{"compound": "TcCo5Ga4", "space_group": "P4/mmm", "method": "DFT-r2SCAN", "magnetization M [μ_B/atom]": 0.45}
{"compound": "diaspore (AlO(OH))", "system": "(100)-oriented surface", "method": "band alignment in G0W0 (on r2SCAN's bands)", "quasiparticle ionisation energy (IE) from G_0W_0 [eV]": 8.92, "electron affinity χ of the lowest-energy surface from G_0W_0 [eV]": -0.38}
{"compound": "Hf2ZnN", "space_group": "P63/mmc", "system": "(0001) surface", "method": "RPBE", "remark": "on the Hf side of (0001), next to Hf", "ΔE‡(CO* dissociation, RPBE) [eV]": 0.84, "CO dissociation TS energy (RPBE) [eV]": -1.329, "DFT-RPBE energy of side-by-side CO dissociation products [eV]": -4.18}
{"compound": "Zn4TeSe3", "space_group": "I-42m", "method": "r2SCAN+rVV10", "weighted surface energy γ̄ (Wulff shape) [J/m^2]": 0.51, "percentage area of the main crystallographic form in the equilibrium habit [%]": 68, "flatness of the Wulff construction": 1.01, "equilibrium crystal shape (ECS) elongation": 1, "sphericity of the Wulff shape": 0.90, "formation energy at a particle size of 5 nm [eV atom⁻¹]": -0.641}
{"compound": "Nb2C", "space_group": "P-3m1", "experiment": "density = 7.86 g/cm³ (Mo2C type, pycnometer); Nb2C (hexagonal, P63/mmc): cohesive energy = 8.1 eV per atom (atomization energy from thermochemical data at 298 K)", "method": "r2SCAN+rVV10", "density [g/cc]": 7.80, "decomposition energy (negative if stable) [meV atom⁻¹]": 11, "cohesive energy (E_coh) [eV atom⁻¹]": 7.68, "total DOS at the Fermi energy [per eV per atom]": 0.28}
{"compound": "Y2Ir3Ge5", "space_group": "Ibam", "method": "DFT-r2SCAN", "density [g/cc]": 10.35, "decomposition energy (negative if stable) [meV atom⁻¹]": -2, "cohesive energy (E_coh) [eV atom⁻¹]": 5.68, "total DOS at the Fermi energy [per eV per atom]": 0.34}
{"compound": "Ti8Sn", "space_group": "I4/mmm", "method": "r2SCAN+rVV10", "mean atomic volume [Å³/atom]": 17.6}
{"compound": "YPtGa3", "space_group": "Pnma", "system": "neutral Y monovacancy (V_Y), Y-rich conditions", "method": "DFT-r2SCAN", "E_f [eV]": 3.22}
{"compound": "LBO (LiB3O5)", "space_group": "Pna2_1", "experiment": "volume = 9.06 Å³/atom (298 K, diffraction)", "method": "DFT-r2SCAN", "mean atomic volume [Å³/atom]": 8.9}
{"compound": "Ti3CP(130) slab", "space_group": "Cmcm", "method": "DFT-r2SCAN", "specific surface energy [J/m^2]": 1.88}
{"compound": "Ta2V3Os(11-21) slab", "space_group": "P6_3/mmc", "method": "DFT-r2SCAN", "specific surface energy [J/m^2]": 3.34}
{"compound": "Ca3WO6", "space_group": "R-3", "experiment": "Ca3WO6 (P21/c): formation enthalpy = -2930 kJ/mol (298 K, thermochemical tables)", "method": "r2SCAN+rVV10", "formation enthalpy [eV atom⁻¹]": -3.12}
{"compound": "Fe5Ga", "space_group": "Cmmm", "method": "DFT-r2SCAN", "magnetization M [μ_B/atom]": 2.19}
{"compound": "Tb2PdAg(111) slab", "space_group": "Fm-3m", "method": "DFT-r2SCAN", "WF [eV]": 3.03}
{"compound": "MgNi2O4", "space_group": "I4_1/amd", "method": "DFT-r2SCAN", "site magnetic moment (max.) [μB]": 0.85, "saturation magnetic polarisation Js [T]": 0.34, "absolute spin polarisation at the Fermi level [%]": 100, "lowest energy among non-FM spin configurations, referenced to FM [meV per magnetic atom]": 5}
{"compound": "KI(210) slab", "space_group": "Fm-3m", "experiment": "KI (Fm-3m): surface energy = 0.139 J/m² ((001) face, extrapolated to 0 K, cleavage or contact angle)", "method": "DFT-r2SCAN", "specific surface energy [J/m^2]": 0.17}
{"compound": "Ti2Ta2C3", "space_group": "C2/m", "method": "DFT-r2SCAN", "mean atomic volume [Å³/atom]": 12.0}
{"compound": "Ca3SiBr2", "space_group": "Immm", "method": "r2SCAN+rVV10", "magnetization M [μ_B/atom]": 0.00}
{"compound": "D022 NbAl3", "space_group": "I4/mmm", "method": "DFT-r2SCAN", "rms group velocity of electrons at the Fermi energy [10⁵ m/s]": 3.33, "intraband plasma frequency for a-axis polarisation [eV]": 1.54, "b-axis plasma frequency [eV]": 1.54, "plasma frequency along the c axis [eV]": 1.76}
{"compound": "Cu2CoO4", "space_group": "Fd-3m", "method": "r2SCAN+U+rVV10", "density [g/cc]": 5.95, "decomposition energy (negative if stable) [meV atom⁻¹]": 82, "total DOS at the Fermi energy [per eV per atom]": 0.03}
{"compound": "Ta2Pt3Se8", "space_group": "Pbam", "method": "r2SCAN+rVV10", "mean atomic volume [Å³/atom]": 22.4}
{"compound": "Rb2CdSnTe4", "space_group": "I-42m", "method": "HSE06+D3", "formation enthalpy [eV atom⁻¹]": -0.78}
{"compound": "AgHg2GaS4", "space_group": "I-42m", "method": "r2SCAN+rVV10", "formation enthalpy [eV atom⁻¹]": -0.41}
{"compound": "Zr4CN3", "space_group": "R-3m", "system": "compare: mixture", "method": "RPBE", "electronic band gap from the Hammer–Hansen–Nørskov (RPBE) functional [eV]": 0.00}
{"compound": "Fe2AsS3", "space_group": "Pm", "method": "DFT-r2SCAN", "formation enthalpy [eV atom⁻¹]": -0.41}
{"compound": "Na2Ag4In3", "space_group": "P-3m1", "method": "DFT-r2SCAN", "modulus of elasticity in shear [GPa]": 14, "modulus of elasticity [GPa]": 38}
{"compound": "K2Pd3P2(011) slab", "space_group": "P2_1/c", "method": "DFT-r2SCAN", "remark": "on (011), with the saddle 0.54 eV below the gas", "dissociative adsorption barrier of gas-phase H2S (r2SCAN) [eV]": 0.00}
{"compound": "BaLa2PdO5(110) slab", "space_group": "P4/mbm", "method": "DFT-r2SCAN", "specific surface energy [J/m^2]": 1.27}
{"compound": "AuCr7N16", "space_group": "Amm2", "method": "DFT-r2SCAN", "density [g/cc]": 6.12, "decomposition energy (negative if stable) [meV atom⁻¹]": 496, "cohesive energy (E_coh) [eV atom⁻¹]": 4.36, "total DOS at the Fermi energy [per eV per atom]": 0.31}
{"compound": "ScSb15Br48(13-1) slab", "space_group": "Cm", "method": "r2SCAN+rVV10", "remark": "perhaps lowered by a distortion", "specific surface energy [J/m^2]": 0.17}
{"compound": "HoCoC(110) slab", "space_group": "P4_2/mmc", "method": "DFT-r2SCAN", "specific surface energy [J/m^2]": 2.34}
{"compound": "MoNCl3", "space_group": "P-1", "method": "DFT-HSE06", "calculated band gap [eV]": 2.72}